Calculated properties

[DFT-LDA] WSb₂S (#12), (010) face, t_film = 7.9 Å (remark: doubtful: it includes the strain energy of another functional's geometry): E_surf = 1.15 J m-2
[HSE06 hybrid DFT] Ca₂ZnGa₆ (#12), (110) face, t_film = 15.1 Å: computed band gap = 0.00 eV
[HISS] Y₆AlTe₂ (#189), (10-10) face, t_film = 7.1 Å: workfunction = 2.88 eV
[r2SCAN meta-GGA] Li₂Al₂SeTe₃ (#5): average volume per atom = 28.3 A^3/atom
[DFT (PBEsol)] YbNi₄As₂ (#136), (001) face, t_film = 5.5 Å: computed band gap = 0.00 eV [measured: bulk YbNi4As2 (P42/mnm): band gap 0 eV (a metal, no gap)]
[HSE06 hybrid DFT] HgZnS2 (R3m), (11-20) surface, 4.0 Å film: E_surf = 0.20 J m-2
[r2SCAN meta-GGA] Ru7Ir5 (P3m1), Co substituting for Ru (site 4 of 7), 4.76% Co: unit-cell edge length a = 2.713 angstrom, length of lattice vector c = 25.83 angstrom, average distance from the dopant site to its 12 nearest neighbors = 2.644 angstrom, relative change in volume per atom = -0.580 %
[r2SCAN meta-GGA] wurtzite-derived beryllium silicon nitride, In(Si), 1/8 substitution: substitution energy = 6.72 eV